| Crystal | Space group | Case | Theory | Remark | Result | measured |
|---|---|---|---|---|---|---|
| rhombohedral Hf$_{4}$ZrCN$_{4}$ | R3m, #160 | - | LDA | - | density of states within about 0.2 eV of the Fermi level 0.292 states/eV per atom | - |
| monoclinic ordered Ta$_{1.5}$Nb$_{0.5}$O$_{5}$ | Pm, #6 | +1.5% (100) biaxial strain | PBEsol | - | lattice constant a 3.802 Å; lattice constant b 3.919 Å; lattice constant c 13.21 Å; density 6.712 g/cm³; mean distance to the nearest neighbour 1.943 Å; shortest distance from Nb to its first shell of neighbours 1.896 Å | - |
| monoclinic NaHSn$_{2}$O$_{5}$ | Cm, #8 | - | SevenNet-0 (machine-learned potential) | - | volume 13.7 Å³ per atom | - |
| Fe3Ni2 | C2/m | -2.4% biaxial strain in the (100) plane | PBEsol | - | theoretical band gap 0.00 eV | - |
| awaruite (FeNi$_{3}$) | - | +0.5% uniaxial deformation along [111] | PBEsol | - | volume 10.6 Å³ per atom | unstrained FeNi3 (Pm-3m): volume = 11.14 Å³/atom (diffraction) |
| HgSnS$_{2}$ | - | 2D sheet | LDA | doubtful | ionization potential 5.07 eV | - |
| h-BN | P63/mmc | - | LDA | - | mean electron effective mass 0.51 electron masses | - |
| RbNaH2O2 | Pm | +1% biaxial strain in the (001) plane | r2SCAN | - | energy relative to the unstrained cell 0.457 meV/atom; mean in-plane stress, positive in tension 0.442 GPa | - |
| Li2TaNbO6 | P4/m | - | SevenNet-l3i5 (machine-learned potential) | - | shear modulus (Hill average) 92.19 GPa; Young's modulus (Hill average) 227.7 GPa; elastic constant C11 223.3 GPa; elastic constant C12 105.4 GPa; elastic constant C13 47.79 GPa; elastic constant C33 474.5 GPa | - |
| hexagonal Cr$_{3}$Mn$_{3}$Bi$_{2}$ | P$\bar{6}$m2, #187 | - | PBE | doubtful | mean distance from the Mn site to its 6 nearest neighbours 2.560 Å | - |
| tetragonal ZrSnO$_{4}$ | P$\bar{4}$m2, #115 | - | PBEsol | - | formation energy -2.58 eV per atom | - |
| tetragonal Co$_{3}$Pt$_{2}$Cu$_{2}$ | I4/mmm, #139 | - | PET-OMat-S (machine-learned potential) | - | elastic constant C44 108.6 GPa; Poisson's ratio (Hill average) 0.310; longitudinal speed of sound in a polycrystal 4.759 km/s; transverse speed of sound in a polycrystal 2.497 km/s; elastic Debye temperature 357.0 K | - |
| trigonal In$_{4}$Ga$_{4}$S$_{3}$Se$_{5}$ | P3m1, #156 | - | LDA | - | theoretical band gap 0.52 eV | - |
| Hf$_{3}$Se$_{5}$S | - | 2D sheet, isotropic in-plane strain of +1.6% | PBE | - | mean distance to the nearest neighbour 2.639 Å; height between the outermost atoms 3.125 Å; shortest distance from S to its first shell of neighbours 2.563 Å; longest distance from S to its first shell of neighbours 2.563 Å | - |
| orthorhombic Ga$_{3}$PAs$_{2}$ | Imm2, #44 | -2.25% uniaxial deformation along [001] | PW91 | - | volume 22.8 Å³ per atom | - |
| δ-HfN | - | +1.2% (001) biaxial strain | PBEsol | - | density 13.85 g/cm³; mean distance to the nearest neighbour 2.235 Å; shortest distance from N to its first shell of neighbours 2.235 Å; longest distance from N to its first shell of neighbours 2.272 Å; strain normal to the (001) plane -0.448 % | unstrained HfN (cubic, Fm-3m): density = 13.7 g/cm³ (approximate) |
| rhombohedral GaAlSbAs | R3m, #160 | - | PBEsol+D3 | - | theoretical smallest direct gap 0.483 eV | - |
| hexagonal CsCdBr$_{3}$ | - | - | PBEsol | - | lattice constant a 7.619 Å; lattice constant c 6.705 Å; density 4.779 g/cm³; mean distance to the nearest neighbour 2.977 Å; shortest distance from Br to its first shell of neighbours 2.769 Å; longest distance from Br to its first shell of neighbours 2.769 Å | a = 7.681, c = 6.726 Å, density = 4.77 g/cm³ (hexagonal) |
| trigonal AuAgSn$_{2}$ | P3m1, #156 | constrained to the AuCuSn$_{2}$ lattice | PBE | - | mean distance to the nearest neighbour 2.737 Å; mean distance from the Ag site to its 8 nearest neighbours 2.788 Å | - |
| monoclinic TaVO$_{5}$ | P2$_{1}$/m, #11 | -0.5% uniaxial deformation along [100] | PBE | - | hole mass (harmonic mean over directions) 2.482 m_e | - |
| tetragonal InP | I4/mcm, #140 | - | PBE | - | formation energy 0.25 eV per atom | InP (F-43m): formation enthalpy = -88.7 kJ/mol, or -0.46 eV/atom (298 K) |
| Sn2SSe | Cm | - | rev-vdW-DF2 | - | density 5.554 g/cm³; mean distance to the nearest neighbour 2.696 Å; lattice constant a 8.767 Å; lattice constant b 8.241 Å; lattice constant c 11.54 Å; β of the conventional cell 90.13 ° | - |
| monoclinic BaPbZr$_{2}$O$_{6}$ | Cm, #8 | -2.25% biaxial strain parallel to (100), zero out-of-plane strain | mBJ | - | theoretical smallest direct gap 4.702 eV | - |
| La4BiSb3 | Pm-3m | -2.25% uniaxial strain along [001], other dimensions held | r2SCAN | - | mean distance to the nearest neighbour 3.219 Å; shortest distance from Bi to its first shell of neighbours 3.219 Å; longest distance from Bi to its first shell of neighbours 3.293 Å | - |